In the lab, PbSb2O6 (P-31m) shows an optical gap of 3.54 eV (taking the edge as indirect, at an unstated temperature, by diffuse reflectance, on a powder). We ran PBEsol on trigonal PbSb2O6 (space group P-31m) (at 7.5 GPa) and found that its calculated band gap is 1.85 eV.
We ran LDA (VWN) on tetragonal TaV2Ge2 (space group P4/mbm) (+2% strain along the [100] axis, no transverse cell relaxation) and found that its calculated band gap is 0.00 eV.
When BaSrAl4S8 (space group C222) (+1% biaxial strain in the (100) plane) is calculated with TPSSh, the calculated band gap is 4.83 eV.
We ran evGW0@PBEsol on a two-dimensional structure of Ge2Bi2S5 and found that its calculated band gap is 1.04 eV.
We ran PBEsol on Nb2Ni2Zn3 (space group C2/m) (-1% uniaxial strain along [010]) and found that its calculated band gap is 0.00 eV.
We ran HSE03 on HfMn2Zn3 (space group P4/mmm) and found that its calculated band gap is 0.00 eV.
We ran r²SCAN+D4 on orthorhombic CO2 (space group Pbcn) (at 6 GPa) and found that its calculated band gap is 7.46 eV.
When UPd5Al2 (space group I4/mmm) (+2.25% biaxial strain in the (110) plane) is calculated with r²SCAN-L, the calculated band gap is 0.00 eV.